Calculated properties

HSE06 run on Sr7CoTi6Ir2O24 in P1 finished: cell volume per atom = 12 A^3/atom
r2SCAN+rVV10 run on YCuTe2 in P2/m finished: cell volume per atom = 28 A^3/atom
vdW-DF3-opt2 run on SbTe in P-3m1 finished: cell volume per atom = 32 A^3/atom
r²SCAN run on Ba3AlSb3 in Cmce finished: cell volume per atom = 39 A^3/atom
r²SCAN run on Sm2NiRh in P21/m finished: cell volume per atom = 21 A^3/atom
r²SCAN run on Ag2Zn3 in C2/m finished: cell volume per atom = 15 A^3/atom
r2SCAN+rVV10 run on AlPO4 (aluminum phosphate) in I-4 finished: cell volume per atom = 15 A^3/atom; vs experiment: volume = 12.94 Å³/atom (diffraction)
r²SCAN run on Th8Pd30Zn2O in P4/mmm, no spin finished: cell volume per atom = 17 A^3/atom
r²SCAN run on LaYO3 in Ibca finished: cell volume per atom = 17 A^3/atom
r2SCAN+U+rVV10 run on CsMn4Cl9 in I41/a finished: cell volume per atom = 25 A^3/atom
r2SCAN+rVV10 run on CdCN2 in R-3m finished: cell volume per atom = 13 A^3/atom; vs experiment: volume = 13.10 Å³/atom (diffraction)
r²SCAN run on ordered Mg1.5Cd1.5Rh in R3m finished: cell volume per atom = 17 A^3/atom
r²SCAN run on NaAlSeS in I212121 finished: cell volume per atom = 24 A^3/atom
r2SCAN+rVV10 run on AgCu2AsTe4 in I-42m finished: cell volume per atom = 28 A^3/atom
r2SCAN+rVV10 run on VMoB2 in Amm2 finished: cell volume per atom = 10 A^3/atom
HSE06 run on Al2VO5 in Cmcm finished: cell volume per atom = 10 A^3/atom
r²SCAN run on Ga8Zr32BN24 in P-6m2, no spin finished: cell volume per atom = 14 A^3/atom
r²SCAN run on MoIrSi in Pnma finished: cell volume per atom = 14 A^3/atom
PBEsol run on Sn3Te2Se in P-3m1 finished: cell volume per atom = 29 A^3/atom
r2SCAN+rVV10 run on Ta3AsTe3 in P63/m finished: cell volume per atom = 24 A^3/atom
r²SCAN run on Sc2FeGa8 in P4/mmm finished: cell volume per atom = 16 A^3/atom
HSE06 run on Mg2CdS3 in Cmc21 finished: cell volume per atom = 24 A^3/atom
r²SCAN run on Cs6PdSn2 in R-3m, no spin finished: cell volume per atom = 49 A^3/atom
r²SCAN run on hexagonal ErGaO3 finished: cell volume per atom = 12 A^3/atom
r2SCAN+D4 run on TiGeTe4 in Cmc21 finished: cell volume per atom = 29 A^3/atom
r²SCAN run on LaCu4Al6 in P-6m2 finished: cell volume per atom = 16 A^3/atom
r2SCAN+rVV10 run on ScSbO4 in Cmmm finished: cell volume per atom = 12 A^3/atom
r2SCAN+U run on Ba5SrLa2Fe4O15 in Cc finished: cell volume per atom = 16 A^3/atom
r²SCAN run on Mg4Pd7Ga6 in Im-3m finished: cell volume per atom = 16 A^3/atom
r²SCAN run on W24Mo7Sn in Fm-3m finished: cell volume per atom = 16 A^3/atom
r²SCAN run on Pd7Se4 in P21212 finished: cell volume per atom = 18 A^3/atom
r²SCAN run on TaMo2B2 in P4/mbm finished: cell volume per atom = 12 A^3/atom